ilmenite-type MnSnO3, +2.25% shear deformation between [11-20] and [0001] by PBEsol (remark: not the ground state) -> computed band-gap energy 0.00 eV
perovskite KTaO3, -3.6% (001) biaxial strain, out-of-plane dimension fixed by HSE06 -> computed direct band gap 3.726 eV; vs measured: unstrained KTaO3 (Pm-3m): smallest direct gap = 4.35 eV (single crystal, spectroscopic ellipsometry)
Ba2TiSnO6 (P4/mmm, No. 123), +2.4% uniaxial deformation along [001], cell otherwise fixed by PET-MAD-S 1.6 (machine-learned potential) -> strain energy per atom 6.534 meV per atom, stress along the uniaxial loading direction (positive for tension) 6.206 GPa
BaPbZrNbO6 (Pmm2) by PBE -> formation energy per atom -2.79 eV per atom
HfNbAlC (P-6m2, No. 187) by SCAN -> electronic DOS in a window of about ±0.4 eV centered on the Fermi energy 0.350 states/eV per atom
ordered HfSn0.5Si0.5O4 (I-4m2, No. 119), +2% (001) biaxial strain, out-of-plane dimension fixed by PBEsol -> strain energy per atom 12.16 meV per atom, average in-plane stress (tensile positive) 7.863 GPa
ordered Hf0.25Ti0.75Si (Pm, No. 6), +2.4% uniaxial deformation along [001], cell otherwise fixed by PBEsol -> mean distance to the closest neighbouring atom 2.504 Å, shortest Si–X distance (X in the first shell) 2.404 Å, distance from Si to its farthest first-shell neighbor 2.866 Å
BaIn2 (P4/nmm, No. 129), ε_[110] = -1.5%, uniaxial by r2SCAN (remark: doubtful) -> lowest Γ-point phonon frequency excluding acoustic modes (imaginary reported as negative) 50.68 cm-1